When CaF2 (Fm-3m) is measured, the band gap is 12.0 eV. calcium fluoride (CaF2) (No. 225) was studied in LDA, where its calculated VBM–CBM gap equals 6.97 eV.
Within r2SCAN+rVV10, Hg substituting for Al in ScGaAlInO6 (R3) (1 in 4) is found to have a net spin magnetisation per cell of 1 μ_B and a max. atomic spin moment ms of 0.184 μ_B.
HfSnCl8 (No. 3) was studied in PBE+D3(BJ) (remark: doubtful), where its mh* (harmonic average over directions) equals 2.502 mₑ.
Within r2SCAN+D4, a rocksalt indium nitride(001) slab (No. 225) (18.6 Å thick) is found to have an ionization energy of 4.33 eV.
Measurements on TiCoSi (Pnma) find a = 6.1 Å (powder, Guinier X-ray diffraction, on the paper's own axes). Within PBE, TiCoSi (Pnma) is found to have a lattice constant a of 6.118 Å, a b-axis length of 3.708 Å, a c lattice constant of 6.890 Å, a density ρ of 5.733 g/cm^3, a nearest-neighbor distance averaged over all atoms of 2.393 Å and a shortest nearest-neighbor distance of 2.283 Å.
Within PBE, a Ca2PdCd(010) slab (No. 38) (4.2 Å thick) is found to have a WF of 2.87 eV.
a hexagonal diamond silicon(11-20) slab (No. 194) (film thickness: 9.6 Å, termination: H) was studied in HSE06@PBE, where its electron affinity (EA) equals 3.17 eV.
Within r²SCAN, a neutral Sn vacancy in MgCuSn (F-43m) (24-atom cell, from the pure elements) is found to have an E_f of 2.31 eV.
A neutral C interstitial in CoCO3 (R-3c) (40-atom cell) was studied in vdW-DF-C09 (remark: doubtful: the moment doesn't fit the electron count, so bands are partly filled on this k-mesh), where its net spin magnetisation per cell equals 1.87 μ_B and its max. atomic spin moment ms equals 2.543 μ_B.
Within PBE, bcc strontium is found to have an electronic density of states near the Fermi level (within about 0.4 eV) of 1.062 states/eV per atom and a ⟨ρλ⟩ (orientational average) of 35.65 10⁻¹⁶ Ω m².
Within r2SCAN+D3(BJ), InGa5Te6 (Cm) is found to have a mean interlayer spacing ⟨d⟩ of 7.676 Å.
ZrTiSi2 (Pmc21) was studied in SevenNet-0 (machine-learned potential), where its lowest optical phonon frequency at Γ (imaginary shown as negative) equals 111.9 cm⁻¹.
Within PBEsol, Ge substituting for Al (site 1 of 2) in Al4TaNb3O16 (Immm) (1 in 4) (remark: doubtful: the moment doesn't fit the electron count, so bands are partly filled on this k-mesh) is found to have a calculated max. energy gap near EF of 1.081 eV and a calculated highest occupied to lowest unoccupied eigenvalue gap of 0.000 eV.
Within LDA, Ge2MnTe4 (No. 160) is found to have an electronic density of states near the Fermi level (within about 0.2 eV) of 0.421 states/eV per atom, a DOS spin polarization near EF of 32.85 % and a max. atomic spin moment ms of 3.359 μ_B.
GeSi2N4 (No. 122) was studied in PBEsol, where its lattice constant a equals 6.543 Å, its c lattice constant equals 6.635 Å, its density ρ equals 4.322 g/cm^3, its nearest-neighbor distance averaged over all atoms equals 1.759 Å and its mean bond length at the Ge site for 4-fold coordination equals 1.850 Å.
Measurements on CdTe (P63mc) find a band gap of 1.47 eV (film, UV-Vis absorption). The (10-10) surface of wurtzite CdTe (P63mc) (15.9 Å film) was studied in HSE06@PBE, where its calculated minimum direct band gap equals 1.852 eV.
A Pt(Ge)⁰ center in platinum digermanide (PtGe2) (No. 58) (24-atom cell, Pt-rich growth conditions) was studied in vdW-DF-cx (remark: doubtful: it includes the strain energy of another functional's geometry), where its E_f equals 0.65 eV.
Within PBEsol, KRbAl2Ge2O8 (P3) is found to have a calculated max. energy gap near EF of 3.703 eV and a calculated highest occupied to lowest unoccupied eigenvalue gap of 3.703 eV.
In experiments on GaN (P63mc), the ionisation energy is 7.5 eV (p-type; sum of electron affinity and band gap). The (10-10) surface of wurtzite GaN (P63mc) (11.2 Å film) was studied in vdW-DF-cx, where its ionization energy equals 5.83 eV.
A Va(O)⁰ center (next to 1 Ga and 3 In) in In2GaAlO6 (No. 187) (simulation box of 30 atoms) was studied in PBEsol, where its average outward displacement of the defect's nearest neighbors equals -0.032 Å and its maximum atomic displacement in the host lattice equals 0.153 Å.
NaPb2ReO6 (No. 225) was studied in PBEsol, where its density ρ equals 8.926 g/cm^3, its nearest-neighbor distance averaged over all atoms equals 2.110 Å, its lattice constant a equals 8.120 Å and its mean bond length at the Pb site for 12-fold coordination equals 2.875 Å.
A two-dimensional (2D) nanosheet of MoSeTe (No. 186) (3-layer) was studied in PET-OMat-S+D3(BJ) (machine-learned potential), where its cleavage energy Ecl equals 0.62 J/m^2.
Within r²SCAN, As substituting for S in LaCuOS (P4/nmm) (1 in 8) is found to have a substitution energy E_sub of 1.66 eV.
Experiment gives Cs2Te (Pnma) a formation enthalpy of -1.2486 eV/atom (solution calorimetry). cesium telluride (Cs2Te) (No. 62) was studied in PET-OMAD-S (machine-learned potential), where its formation energy per atom equals -1.03 eV per atom.